First-principles data

Measurements on unstrained Se (P3221) find a smallest direct gap of 1.95 eV (at an unstated temperature). When Se [C2/c, monoclinic] (+1% biaxial strain in the (001) plane, other dimensions held) is calculated with LC-ωPBE, the computed smallest valence-to-conduction band gap at the same k-point is 6.812 eV. When TiSn3SSe7 [P3m1, trigonal] (+0.75% biaxial strain in the (0001) plane) is calculated with vdW-DF-cx (remark: doubtful: the gap is so narrow that the bands may be crossed or inverted), the computed smallest valence-to-conduction band gap at the same k-point is 0.218 eV. We ran hybrid DFT (HSE06) on In2AlSbAs2 [Imm2, orthorhombic] and found that its computed smallest valence-to-conduction band gap at the same k-point is 0.602 eV. We ran SOGGA11 on CaMgGe [P-62m] (+0.8% uniaxial strain along [0001]) and found that its computed smallest valence-to-conduction band gap at the same k-point is 0.197 eV.